trigonal NbPt₂S₂Se₄ in No. 156
functional: rVV10
remark: without LO-TO splitting
highest Γ-point phonon frequency: 315 cm^-1

tetragonal W₂CuPt in No. 123
functional: PET-MAD-S 1.6 (machine-learned potential)
remark: without LO-TO splitting
highest Γ-point phonon frequency: 192 cm^-1

tetragonal dizinc stannate in No. 121
functional: rigid-ion Morse (force field)
remark: without LO-TO splitting
highest Γ-point phonon frequency: 753 cm^-1
experiment: Zn2SnO4 (inverse spinel, Fd-3m): highest zone-centre phonon 667 cm⁻¹ (ceramic, 300 K, Raman spectroscopy)

trigonal copper indium selenide in No. 156
functional: r2SCAN
remark: without LO-TO splitting
highest Γ-point phonon frequency: 231 cm^-1
experiment: CuInSe2 (I-42d): highest zone-centre phonon 212 cm⁻¹ (unpolarised far-infrared reflectivity)

Ba2ScRuO6 in Fm-3m
functional: SevenNet-0 (machine-learned potential)
remark: not the ground state; without LO-TO splitting
highest Γ-point phonon frequency: 694 cm^-1

cubic LaPt₄Ag in No. 216
functional: PBEsol
remark: without LO-TO splitting
highest Γ-point phonon frequency: 237 cm^-1

trigonal LiSrZnF₆ in No. 149, +1.5% (0001) biaxial strain
functional: r2SCAN
remark: without LO-TO splitting
highest Γ-point phonon frequency: 461 cm^-1

ZrBiSe in Immm
functional: r2SCAN
remark: without LO-TO splitting
highest Γ-point phonon frequency: 220 cm^-1

hexagonal Na₃Sr₃AsSb₂ in No. 189
functional: LDA
remark: without LO-TO splitting
highest Γ-point phonon frequency: 210 cm^-1

rhombohedral ZnTlAsSe in No. 160
functional: optB88-vdW
remark: without LO-TO splitting
highest Γ-point phonon frequency: 210 cm^-1

rhombohedral zirconium(IV) selenide in No. 166
functional: GFN1-xTB (tight binding)
remark: doubtful: it relaxed to a cell whose proportions differ from the given one's by over 8%; without LO-TO splitting
highest Γ-point phonon frequency: 201 cm^-1

trigonal CsPbInCl₆ in No. 149
functional: r2SCAN
remark: without LO-TO splitting
highest Γ-point phonon frequency: 261 cm^-1

tetragonal LiZn₂AlSe₄ in No. 82
functional: r2SCAN+D3(BJ)
remark: without LO-TO splitting
highest Γ-point phonon frequency: 397 cm^-1

tetragonal MnFeZn₄ in No. 123, +1.6% [100] uniaxial strain
functional: PBEsol
remark: without LO-TO splitting
highest Γ-point phonon frequency: 251 cm^-1

tetragonal TiRh₂Al₃ in No. 123, +1.5% (001) biaxial strain
functional: HSE06
remark: without LO-TO splitting
highest Γ-point phonon frequency: 404 cm^-1

cubic LuPd₄In in No. 216
functional: HSE06
remark: without LO-TO splitting
highest Γ-point phonon frequency: 293 cm^-1

Ti2TaSn in Fm-3m
functional: PBEsol
remark: without LO-TO splitting
highest Γ-point phonon frequency: 254 cm^-1

tetragonal RhNi₂Co₃ in No. 123
functional: PBEsol
remark: without LO-TO splitting
highest Γ-point phonon frequency: 273 cm^-1

orthorhombic Ag₃Pt₅ in No. 38
functional: EAM (force field)
remark: without LO-TO splitting
highest Γ-point phonon frequency: 213 cm^-1

tetragonal B₂NP in No. 115
functional: PET-OMat-S (machine-learned potential)
remark: without LO-TO splitting
highest Γ-point phonon frequency: 942 cm^-1

tetragonal Ir₂PdGa₃ in No. 123
functional: optB88-vdW
remark: without LO-TO splitting
highest Γ-point phonon frequency: 223 cm^-1

monoclinic Na₄AuIBrCl in No. 10, -1.6% [001] uniaxial strain
functional: r2SCAN
remark: without LO-TO splitting
highest Γ-point phonon frequency: 198 cm^-1

trigonal CuInSb in No. 156
functional: PBEsol
remark: without LO-TO splitting
highest Γ-point phonon frequency: 179 cm^-1

dolomite (CaMgC₂O₆)
functional: HSE06
remark: without LO-TO splitting
highest Γ-point phonon frequency: 1492 cm^-1
experiment: highest zone-centre phonon 1441 cm⁻¹ (295 K, Raman)